Calculated properties

Q: What does r²SCAN give for In$_{2}$AlAs$_{2}$Sb (P3m1) (ε$_{biax}$ = -0.8% in the (0001) plane) (remark: without LO-TO splitting)?
A: The top zone-centre optical mode is 351 cm⁻¹.

Task: estimate the GGA-PBEsol result for WS$_{2}$ (tungsten disulphide) (P4$_{2}$/mnm).
Answer: theoretical density 7.629 g/cm^3, nearest-neighbor distance averaged over all atoms 2.354 Å, a-axis length 5.838 Å, cell length c 3.167 Å and ⟨d$_{NN}$⟩ (W site, 6-fold coordination) 2.370 Å
When WS2 (tungstenite, hexagonal, P63/mmc) is measured, the density is 7.5 g/cm³ (283 K).

Task: estimate the r²SCAN result for a sheet of BN (+1% biaxial strain in its plane).
Answer: energy difference ΔE with respect to the unstrained lattice 5.863 meV per atom and average in-plane stress (tensile positive) 3.526 N/m

Task: estimate the GGA-PBEsol result for ScTaO$_{4}$ (scandium orthotantalate) (Pc) (ε$_{biax}$ = +2% in the (010) plane).
Answer: energy difference ΔE with respect to the unstrained lattice 6.395 meV per atom and average in-plane stress (tensile positive) 4.860 GPa

Q: What does MACE-MPA-0 (machine-learned potential) give for Fe$_{2}$CuNi$_{5}$ (Pmmm) (under biaxial strain of +1% in the (001) plane, other dimensions fixed)?
A: The energy difference ΔE with respect to the unstrained lattice is 2.974 meV per atom and the average in-plane stress (tensile positive) is 4.098 GPa.

Q: What does GGA-PBEsol give for matlockite (PbFCl) (P4/nmm) (ε$_{biax}$ = -0.75% in the (001) plane)?
A: The energy difference ΔE with respect to the unstrained lattice is 0.657 meV per atom and the average in-plane stress (tensile positive) is -0.603 GPa.

Q: What does GGA-PBE give for W$_{2}$CoAl$_{5}$ (P4/mmm) (+1.5% uniaxial deformation along [100], cell otherwise fixed)?
A: The density of electronic states g(E) within roughly 0.2 eV on either side of the Fermi level is 0.417 states/eV per atom, the electron spin polarization in an energy window around E$_{F}$ is -55.02 % and the maximum spin magnetic moment on a single atom is 1.327 Bohr magnetons.

Q: What does PBE+D3(BJ) give for BaSrO20 (P422) (+2% uniaxial strain along [110])?
A: The density of electronic states g(E) within roughly 0.4 eV on either side of the Fermi level is 0.597 states/eV per atom, the energy difference ΔE with respect to the unstrained lattice is 0.368 meV per atom and the σ$_{uniaxial}$ (tensile > 0) is 0.674 GPa.

Q: What does GGA-PBE give for LiTaO$_{3}$ (lithium metatantalate) (Pm$\bar{3}$m) (remark: doubtful)?
A: The harmonic mean of the directional hole effective masses is 1.682 m0.

Q: What does PBE+D3(BJ) give for AlBN2 (P-6m2) (at 2 GPa)?
A: The a-axis length is 2.861 Å, the cell length c is 6.435 Å, the theoretical density is 2.396 g/cm^3, the nearest-neighbor distance averaged over all atoms is 1.652 Å, the minimum distance from Al to its nearest neighbors is 1.652 Å and the maximum distance from Al to its first-shell neighbors is 1.652 Å.

Task: estimate the r²SCAN result for CrN (chromium mononitride) (P6$_{3}$/mmc) (in the MoN lattice).
Answer: density of electronic states g(E) within roughly 0.2 eV on either side of the Fermi level 0.181 states/eV per atom, mean Fermi velocity ⟨v$_{F}$⟩ 2.062 10⁵ m/s, electron spin polarization in an energy window around E$_{F}$ 79.60 % and maximum spin magnetic moment on a single atom 3.047 Bohr magnetons
When unstrained CrN (orthorhombic antiferromagnetic, Pnma) is measured, the ordered moment is 2.36 μB (for Cr, neutron diffraction).

Q: What does LDA give for Ga$_{2}$AlSb$_{3}$ (I$\bar{4}$m2)?
A: The cell volume per atom is 28.0 Å³ per atom.

Task: estimate the PET-OMat-S (machine-learned potential) result for ordered HgS$_{0.2}$Se$_{0.6}$Te$_{0.2}$ (Imm2) (remark: without LO-TO splitting).
Answer: top zone-centre optical mode 207 cm⁻¹

Task: estimate the r²SCAN result for Sr$_{3}$Zr$_{2}$SnO$_{9}$ (P4/mmm) (pressurized to 4 GPa).
Answer: CBM effective mass 0.44 m0

Task: estimate the GGA-PBEsol result for ordered Ga$_{0.25}$Al$_{0.75}$N (P$\bar{4}$3m) (pressurized to 16 GPa).
Answer: lowest optical-branch frequency at the BZ center (negative for an imaginary mode) 242.8 cm⁻¹, mean electronic dielectric constant ε$_{∞}$ 4.767, polarization-averaged long-wavelength refractive index 2.183 and birefringence n$_{∥}$ − n$_{⊥}$ relative to the optic axis 0.000

Q: What does vdW-DF-cx give for cubic cesium lead trichloride (Pm$\bar{3}$m)?
A: The cell volume per atom is 36.4 Å³ per atom.
Experimentally, it has a volume of 35.22 Å³/atom (diffraction).